Calculated properties

- violarite (FeNi$_{2}$S$_{4}$): PBEsol V/N 14.1 Å³ per atom [experiment: volume = 15.14 Å³/atom (diffraction)]
- ordered Ga$_{0.5}$Al$_{0.5}$BN$_{2}$ (P3m1), biaxial ε$_{∥}$ = -0.75%, (0001) plane: PBEsol out-of-plane strain normal to (0001) 0.213 %
- Ni (Fm-3m): PBEsol V/N 10.4 Å³ per atom [experiment: volume = 10.94 Å³/atom (diffraction)]
- Mg4ZrSnO8 (P2/m), +4.5% biaxial strain in the (001) plane, other dimensions held: r2SCAN ⟨d$_{NN}$⟩ 2.072 angstrom, minimum distance from Mg to its nearest neighbors 2.059 angstrom, d$_{max}$ from Mg to its first coordination shell 2.536 angstrom
- CTi$_{2}$ (Fd$\bar{3}$m), biaxial ε$_{∥}$ = -2%, (001) plane: SevenNet-0 (machine-learned potential) V/N 13.2 Å³ per atom
- GeSi$_{5}$ (P3m1), P = 3 GPa: PET-MAD-S 1.6 (machine-learned potential) V/N 19.9 Å³ per atom
- HfZrGe2O8 (I-4), +2% biaxial strain in the (001) plane: PBE V/N 10.9 Å³ per atom
- CdMg$_{3}$S$_{6}$Zn$_{2}$ (P3m1): PBEsol lowest zone-center optical phonon frequency (negative if imaginary) 29.18 cm-1, average electronic part of the relative permittivity 5.066, long-wavelength index of refraction (isotropic average) 2.251
- AgPtW$_{2}$ (Pmm2): SCAN N(E) within ~0.2 eV of E$_{F}$ 0.449 states/eV per atom, average v$_{F}$ 4.663 10⁵ m/s
- FeMgO$_{2}$ (R$\bar{3}$m): LDA DOS at the Fermi level 0.450 states/eV per atom, average v$_{F}$ 2.466 10⁵ m/s, spin polarization ratio near the Fermi energy -100 %, max. atomic spin moment m$_{s}$ 3.510 μ_B
- ZrGeSiN4 (Cm): PET-OMAD-S (machine-learned potential) lowest zone-center optical phonon frequency (negative if imaginary) 58.79 cm-1
- ordered In$_{0.5}$Ga$_{0.5}$N (P3m1), biaxial ε$_{∥}$ = -2.4%, (0001) plane: PBEsol (remark: doubtful: the gap is so narrow that the bands may be inverted) CBM effective mass 0.05 mₑ